Computed values

DFT-r2SCAN gives orthorhombic Na2In2Bi2Sb5As in Pmn21 a density of 5.82 g/cm³, an energy above competing phases of 19 meV/atom and a cohesive energy of 2.50 eV/atom.

G0W0 with spin-orbit coupling gives cubic zinc beryllium telluride (ZnBe3Te4) in P-43m a calculated band gap of 2.88 eV.

DFT-r2SCAN gives monoclinic beryllium aluminum telluride (BeAl4Te7) in C2 a calculated least direct gap of 1.97 eV and a calculated band gap with spin-orbit coupling of 1.71 eV.

DFT-r2SCAN gives Sc3Zr5N8 in R-3m an energy of formation of -2.04 eV/atom.

r²SCAN+DMFT at 600 K with a fixed double counting, paramagnetic, from the conductivity under 0.5 eV predicts that orthorhombic dysprosium iron boride (DyFeB4) in Pbam (double counting: fixed, bands: r2scan, kelvin: 600, wavelength: 5000) has a plasma energy of the conductivity under 0.5 eV by DMFT of 3.23 eV.

In the lab, InSb (F-43m) shows a shear modulus of 22.1 GPa (isotropic average of measured elastic constants). In the lab, InSb (zincblende, F-43m) shows a Young's modulus of 61.9 GPa (isotropic polycrystal average). r²SCAN+rVV10 gives wurtzite indium monoantimonide in P63mc a shear modulus of 22 GPa and a Young's modulus of 57 GPa.

r²SCAN+rVV10 gives monoclinic Bi3Te2S2 in C2/m a width of the hyperbolic range of photon energy of 0.00 eV, a chroma C* of 4, a lightness L* of 76, a redness a* of 0.00, a yellowness b* of -4 and a least plasma energy over polarisations of 1.93 eV.

r²SCAN+rVV10 gives trigonal cobalt molybdenum telluride (CoMoTe4) in P3m1 a volume of 24.3 Å³/atom.

DFT-r2SCAN predicts that the (301) face of tetragonal molybdenum rhenium silicide (Mo4ReSi3) in I4/mcm has a work function of 4.56 eV.

HSEsol predicts that orthorhombic zirconium titanium nitride (Zr2TiN4) in Pnma has a net moment of 0.00 μB/atom.

DFT-r2SCAN gives rhombohedral dysprosium cobaltate in R-3c a shear modulus of 107 GPa and a Young's modulus of 278 GPa.

DFT-r2SCAN gives the (01-12) surface of BiGaO3 in R3c a surface energy of 0.75 J/m2.

DFT-r2SCAN gives SrZnO2 in Pnma a shear modulus of 55 GPa and a Young's modulus of 139 GPa.

r²SCAN+U gives cubic Sr3Fe2Si3O12 in Ia-3d a shear modulus of 82 GPa and a Young's modulus of 208 GPa.

vdW-DF3-opt2 gives monoclinic sodium bismuth oxide (Na4Bi2O) in P2/m a density of 5.45 g/cm³, an energy above competing phases of 36 meV/atom and a states at Fermi level of 0.24 per eV per atom.

DFT-r2SCAN gives orthorhombic V-Ru compound VRu in Pmma a spin polarisation of the current, negative for the minority spin of 0.00 %, a lowest plasma frequency of any direction of 1.85 eV, a highest plasma frequency of any direction of 3.39 eV, a resistivity times mean free path of 22.3 10⁻¹⁶ Ω m², a resistivity times mean free path, along the best axis of 14.9 10⁻¹⁶ Ω m² and a resistivity times mean free path, along the worst axis of 43.3 10⁻¹⁶ Ω m².